Simulation summary

compound & space group & case & functional & volume per atom [Å³/atom] & experiment \\
\hline
PNO$_{2}$F$_{6}$ & C2/m & - & optB88-vdW & 11 & - \\
Sn$_{2}$MnTe$_{4}$ & C2/m & - & MACE-MPA-0 (machine-learned potential) & 31 & - \\
Pt$_{2}$Cu$_{3}$ & R$\bar{3}$m & (0001) in-plane biaxial strain of -1.2% & vdW-DF-C09 & 13 & - \\
ScCuTe2 & P-421m & - & DFT (PBEsol) & 24 & - \\
ZrV$_{2}$C$_{2}$ & Immm & - & r2SCAN+SOC & 12 & - \\
Nb$_{3}$W$_{2}$Mo & P2/m & +1.5% uniaxial deformation along [001] & DFT (PBEsol) & 16 & - \\
MgYZn$_{2}$In & F222 & - & r2SCAN meta-GGA & 21 & - \\
K2SnHfTeSe3 & Pm & - & r2SCAN meta-GGA & 30 & - \\
BiIn2SbTe6 & Cm & - & rVV10 & 34 & - \\
MnPtNi$_{4}$ & P2/m & - & r2SCAN+rVV10 & 12 & - \\
Cu$_{2}$ZrP$_{2}$ & P$\bar{3}$m1 & - & HSE06 hybrid DFT & 16 & - \\
ScFeAu$_{4}$ & P4/mmm & - & PET-OMat-S (machine-learned potential) & 17 & - \\
gallium mononitride (GaN) & - & (11$\bar{2}$0) in-plane biaxial strain of +1% & AM05 & 11 & unstrained GaN (P63mc): volume 11.52 Å³/atom (diffraction) \\
Hf$_{2}$SnN MAX phase & - & - & r2SCAN meta-GGA & 17 & - \\
SbS$_{2}$ & C2/m & (001) in-plane biaxial strain of +0.5% & rVV10 & 24 & - \\
Sr$_{4}$SSe$_{3}$ & R$\bar{3}$m & - & PET-MAD-S 1.6 (machine-learned potential) & 30 & - \\